DFT results

formula & symmetry & case & measured & functional & remark & result \\
\hline
rubidium tetrachlorocuprate & Cmce & - & - & HSE06+D3 & - & polycrystalline shear modulus G 8.35 GPa; polycrystalline Young's modulus E 22.1 GPa; aggregate Poisson's ratio 0.325; C$_{11}$ 51.4 GPa; C$_{12}$ 13.1 GPa; C$_{13}$ 13.2 GPa \\
B2 ZrRu & - & r2SCAN-optimized structure & formation enthalpy = -137 kJ/mol (calorimetry) & RPA & from hcp Zr & formation energy per atom -0.69 eV atom⁻¹ \\
cubic dysprosium oxide & - & - & a = 10.66 Å (cubic) & RPBE & - & unit-cell parameter a 10.763 Å \\
orthorhombic OsB2 & Pmmn & - & - & revPBE+D3 & - & C$_{33}$ 826 GPa; C$_{44}$ 230 GPa; C$_{66}$ 208 GPa \\
sinoite (disilicon dinitride oxide) & - & - & volume = 11.76 Å³/atom (diffraction) & revPBE+D3 & - & atomic volume 11.7 Å^3/atom \\
cobalt triphosphide skutterudite & - & - & - & HSEsol & - & C$_{33}$ 372 GPa; C$_{44}$ 133 GPa; C$_{66}$ 133 GPa \\
orthorhombic perovskite samarium orthoferrite & - & - & saturation moment per atom = 0.0082 μB (orthoferrite, in a saturating field, weak ferromagnetic moment of canted antiferromagnet) & revPBE+D3 & in its own antiferromagnetic order; 4f moments left out & net spin moment 0.00 μ_B/atom \\
ceria (CeO$_{2}$) & - & - & zone-centre TO phonon = 274 cm⁻¹ (F1u mode) & PBE & - & zone-centre transverse optical phonon frequency 254 cm^-1 \\
OsSe2 & Pa-3 & - & volume = 17.52 Å³/atom (diffraction) & r2SCAN0 & - & atomic volume 17.4 Å^3/atom \\
spinel Yb$_{2}$CdS$_{4}$ & - & - & volume = 24.24 Å³/atom (diffraction) & LDA & - & atomic volume 23.0 Å^3/atom \\
Ni$_{2}$NbAl & Fm-3m & - & - & BLYP & - & atomic volume 13.9 Å^3/atom \\
bcc cesium & - & - & volume = 110.45 Å³/atom (5 K, diffraction) & optB88-vdW & - & atomic volume 102.8 Å^3/atom \\
InSb$_{2}$S$_{4}$Cl & C2/m & lattice parameters and atomic positions from r2SCAN+rVV10 & band gap = 1.8 eV (UV-vis diffuse reflectance) & r2SCAN with spin-orbit coupling & - & theoretical electronic band gap 1.74 eV \\
zinc-blende ZnSe & F-43m & - & zone-centre TO phonon = 6 THz (zincblende) & LDA & - & zone-centre transverse optical phonon frequency 218 cm^-1 \\
chalcopyrite AgInSe2 & I-42d & - & volume = 27.00 Å³/atom (diffraction) & r2SCAN+D4 & - & atomic volume 27.7 Å^3/atom \\
D03 triiron silicide & - & - & a = 5.64 Å & r2SCAN+D4 & - & unit-cell parameter a 5.604 Å \\